Calculations on MgCaSrPSb [Cmc21] with OFR2 yield a formation energy per atom of -1.09 eV atom⁻¹. With PBEsol+SOC, we obtain for InAlOs2O8 [P-1] a theoretical VBM–CBM gap of 0.00 eV. Calculations on CdAu2Sn [Pm] (on the lattice of MgAu2Sn) with HSE06 yield a theoretical VBM–CBM gap of 0.00 eV. With r²SCAN, we obtain for karrooite (Ti2MgO5) [Cmcm] (remark: without LO-TO splitting) a highest-frequency Γ mode without LO–TO splitting of 790 cm-1. When it is measured, the highest zone-centre phonon is 784 cm⁻¹ (at room temperature, by Raman spectroscopy, on a powder). With r²SCAN, we obtain for ZnCoHf4 [P4/mmm] a D(E) averaged from about 0.4 eV below to about 0.4 eV above EF of 0.688 states/eV per atom and a highest Gamma-point phonon wavenumber of the calculated cell of 175.6 cm-1. Calculations on NiMoTi [I4mm] with HSE06 yield a D(E) averaged from about 0.2 eV below to about 0.2 eV above EF of 0.626 states/eV per atom and an average Fermi velocity of 3.829 10⁵ m/s. Calculations on ZnCs2I3Cl [Immm] with PET-MAD-S 1.6 (machine-learned potential) (remark: without LO-TO splitting) yield a highest-frequency Γ mode without LO–TO splitting of 135 cm-1. With HSE06, we obtain for Ga5In2P7 [I-4m2] a theoretical smallest valence-to-conduction band gap at the same k-point of 2.096 eV. With PET-OMAD-S (machine-learned potential), we obtain for SiGe [P3m1] a lowest q = 0 optical phonon frequency ν_opt (minus sign if imaginary) of 54.46 cm-1. Calculations on Pb3HgSnS5 [R3m] with PET-OMat-S (machine-learned potential) yield a lowest q = 0 optical phonon frequency ν_opt (minus sign if imaginary) of 19.86 cm-1. Calculations on ZnAgLiSiSe4 [I-4] with HSE06 yield a D_calc of 4.635 g/cm³, a ⟨dNN⟩ of 2.389 Å, an a of 5.553 Å, a c lattice constant of 12.18 Å and an average Li-site bond length (4 nearest neighbors) of 2.527 Å. Calculations on CdPtTaLi [F-43m] with PBEsol yield a lowest q = 0 optical phonon frequency ν_opt (minus sign if imaginary) of 141.9 cm-1 and a ne − no of 0.000. Calculations on NbYS4 [C2/c] with PBEsol (remark: doubtful: the gap is so narrow that the bands may be inverted) yield an orientationally averaged effective hole mass (harmonic average) of 0.388 m0. Calculations on CaC2-type SrC2 (-2.4% biaxial strain in the (110) plane) with HSE06 yield a theoretical VBM–CBM gap of 2.87 eV. Calculations on In4PAsSb2 [I-4] with LDA yield a theoretical VBM–CBM gap of 0.00 eV. With r²SCAN, we obtain for AuLaSrSTe2 [Cmcm] (+1.6% biaxial strain in the (001) plane, other dimensions held) a theoretical smallest valence-to-conduction band gap at the same k-point of 1.099 eV. With AM05, we obtain for Zn2STe [R3m] (remark: doubtful: it includes the strain energy of another functional's geometry) a formation energy per atom of -0.51 eV atom⁻¹. Calculations on Al4SbAs3 [P21] with r2SCAN+D3(BJ)-ATM yield a formation energy per atom of -0.34 eV atom⁻¹. Calculations on InPtTiLi [F-43m] with MACE-MPA-0 (machine-learned potential) (remark: without LO-TO splitting) yield a highest-frequency Γ mode without LO–TO splitting of 361 cm-1. With PBEsol+SOC, we obtain for PtRhCu2 [Fm-3m] a D(E) averaged from about 0.2 eV below to about 0.2 eV above EF of 1.599 states/eV per atom, a largest atomic spin magnetic moment of 0.236 μB and a maximum absolute local orbital moment of 0.029 μB. Calculations on SnBaTeO6 [P-6c2] (on the lattice of BaGeTeO6) with PBEsol yield a lowest q = 0 optical phonon frequency ν_opt (minus sign if imaginary) of 58.70 cm-1, a mean high-frequency relative permittivity of 3.491, a static refractive index n(0) averaged over directions of 1.868 and a ne − no of -0.080. With HSE06, we obtain for ZnAg2SiO4 [Pc] (+0.5% uniaxial strain along [001]) (remark: without LO-TO splitting) a highest-frequency Γ mode without LO–TO splitting of 930 cm-1. Calculations on In4SSe [C2/m] (+2% biaxial strain in the (001) plane) with PET-OMAD-S (machine-learned potential) yield a lowest q = 0 optical phonon frequency ν_opt (minus sign if imaginary) of 35.81 cm-1. Calculations on GaScY2N4 [Pmmm] with SCAN+rVV10 yield an electron effective mass m* of 0.23 m0. Calculations on MgTe [F-43m] with LDA yield a mean atomic volume of 32.2 Å³ per atom. Measurements on MgTe (P63mc) find a volume of 33.00 Å³/atom (diffraction). Calculations on CdAlAsSe [R3m] (on the lattice of ZnAlAsSe) with MVS yield a theoretical VBM–CBM gap of 2.67 eV. With rev-vdW-DF2, we obtain for PdTiZr [P4/nmm] (+0.8% biaxial strain in the (001) plane) a theoretical VBM–CBM gap of 0.00 eV. With r²SCAN, we obtain for AuK5I4 [I4/mmm] a D_calc of 3.451 g/cm³, a ⟨dNN⟩ of 3.466 Å, an a of 4.970 Å, a c lattice constant of 35.07 Å and an average K-site bond length (6 nearest neighbors) of 3.512 Å. Calculations on ZnCa3N2O [P4/mmm] with revTPSS yield a formation energy per atom of -1.36 eV atom⁻¹. Calculations on AlY2ScN4 [R-3m] with PBEsol yield a lowest q = 0 optical phonon frequency ν_opt (minus sign if imaginary) of 104.0 cm-1. Calculations on Pt2Ga3 [P-3m1] with PBEsol yield a mean atomic volume of 16.3 Å³ per atom. Experiment gives it a volume of 15.95 Å³/atom (diffraction). Calculations on 27R-SiC (-2% uniaxial strain along [0001]) with HSE06 yield a theoretical smallest valence-to-conduction band gap at the same k-point of 4.218 eV. Experimentally, unstrained SiC (cubic, F-43m) has a smallest direct gap of 6.0 eV (300 K).